Calculated properties

ordered Sn0.5GeSi1.5N4 in Pm / PET-OMat-S (machine-learned potential) / shear modulus (Hill average): 78.54 GPa / Young's modulus (Hill average): 201.5 GPa / Poisson's ratio (Hill average): 0.282 / Vickers hardness (empirical estimate): 11.86 GPa / longitudinal speed of sound in a polycrystal: 7.611 km/s / transverse speed of sound in a polycrystal: 4.190 km/s
InBiS2 in P3m1 / rev-vdW-DF2 / volume: 36.7 Å³ per atom
cubic ZrO2 in Fm-3m / PBE / volume: 11.1 Å³ per atom; vs experiment: volume 10.99 Å³/atom (diffraction)
AgCuO4 in Amm2 / PBE / formation energy: 0.21 eV per atom